When the rhombohedral Cd3Zn2S2Se3(11-20) surface (space group R3m, #160) (8.2 Å thick layer) is calculated with PBEsol+D3(BJ), the ionization energy is 5.90 eV.
When trigonal Ba3Hf2MnO9 (space group P-3m1, #164) is calculated with BEEF-vdW, the largest spin moment on one atom is 2.696 μB.
We ran PBEsol on the rhombohedral La6NbO12(10-11) surface (space group R-3, #148) (13.2 Å thick layer) and found that its density of states within about 0.2 eV of the Fermi level is 0.487 states/eV per atom.
When the (001) surface of YNiGe2 (space group Cmcm) (4.1 Å film) is calculated with LDA, the density of states within about 0.2 eV of the Fermi level is 0.955 states/eV per atom.
When HgSe (space group Pnma) is calculated with PET-OMat-S+D3(BJ) (machine-learned potential), the volume is 26.4 Å³/atom. In experiments on HgSe (F-43m), the volume is 27.98 Å³/atom (diffraction).
When orthorhombic Sn2Pb2GeSTe4 (space group Imm2, #44) is calculated with LDA, the energy of formation is -0.30 eV/atom.
We ran r2SCAN on Nb_Ta in tetragonal Ta4WRu3 (space group I4/mmm, #139) (1-in-16 replacement) and found that its substitution energy is 0.23 eV.
We ran PBEsol on monoclinic Cs2Hg2Br2I3Cl (space group Pm, #6) and found that its highest zone-centre vibration of the computed cell is 237.8 cm⁻¹.
We ran HSE06 on Mo_Zr (site 3 of 3) in triclinic HfZr5N5 (space group P-1, #2) (1-in-15 replacement) and found that its density of states within about 0.4 eV of the Fermi level is 0.306 states/eV per atom.
When v_Te (q = 0) (next to 1 V and 2 Zr) in a sheet of Zr2VTe6 (27-site supercell) is calculated with TM, the work function is 4.80 eV.
When the (010) surface of La2NiAgZn (space group P21/m) (9.0 Å film) is calculated with mBEEF, the work function is 3.20 eV.
We ran HSE06 on Li_Si (9-fold site) in trigonal diplatinum silicide (space group P31m, #157) (1-in-9 replacement) and found that its substitution energy is 1.48 eV.
When La_Ba in tetragonal BaZn2GeSi (space group I4mm, #107) (1-in-5 replacement) is calculated with WC (remark: doubtful: it includes the strain energy of another functional's geometry), the substitution energy is -0.03 eV.
We ran r2SCAN on Li_Mg in cubic MgScRh4 (space group F-43m, #216) (1-in-4 replacement) and found that its lattice constant a is 7.262 Å, its mean distance from the doped site to its 16 nearest neighbours is 3.034 Å and its change in volume per atom is -0.420 %.
When γ-InSe (space group R3m) is calculated with evGW0@r2SCAN, the calculated smallest direct gap is 1.447 eV. In experiments on InSe (R3m), the smallest direct gap is 1.35 eV (rhombohedral).
We ran r2SCAN on Mo_Cu in tetragonal copper monoxide (space group P42/mmc, #131) (1-in-16 replacement) and found that its density of states within about 0.4 eV of the Fermi level is 0.207 states/eV per atom, its spin polarisation near the Fermi level is 8.41 % and its largest spin moment on one atom is 1.368 μB.